Calculated properties

Mo3Co2Cu3 (space group R32, rhombohedral) / r²SCAN+rVV10 / calculated band gap: 0.00 eV
Hf2N2Se (space group Immm, orthorhombic) / DFT (PBEsol) / onset of strong absorption (10 per μm): 2.930 eV / reflectance at 589 nm: 27.93 % / refractive index at 589 nm: 3.233 / extinction coefficient at 589 nm: 0.164 / extinction coefficient at 193 nm: 1.536 / lowest optical phonon at the zone centre (negative if imaginary): 47.25 cm⁻¹
C9H8BrNO (space group P-1, triclinic), pressure: 8 GPa / MACE-MPA-0+D3(BJ) (machine-learned potential) / lowest optical phonon at the zone centre (negative if imaginary): 74.27 cm⁻¹
AsTe (space group Fm-3m, cubic), shear strain of +1.2% between the [001] and [110] directions / hybrid DFT (HSE06) / calculated band gap: 0.00 eV
SrAl2P2 (space group P63/mmc) / SCAN0 / calculated band gap: 1.47 eV
Li4Sc2Al2Se3S5 (space group P1, triclinic) / DFT (PBEsol) / density: 2.636 g/cm³ / mean distance to the nearest neighbour: 2.360 Å / lattice constant a: 6.786 Å / lattice constant b: 6.793 Å / lattice constant c: 8.138 Å / mean distance from the Sc site to its 4 nearest neighbours: 2.476 Å
WMo2 (space group P-1, triclinic), pressure: 10 GPa / DFT (r2SCAN) / calculated band gap: 0.00 eV
silicon-III, uniaxial [110] strain of -1.5% / GFN1-xTB (tight binding) / volume: 20.0 Å³ per atom [lab value: unstrained Si (Ia-3): volume = 18.26 Å³/atom (diffraction)]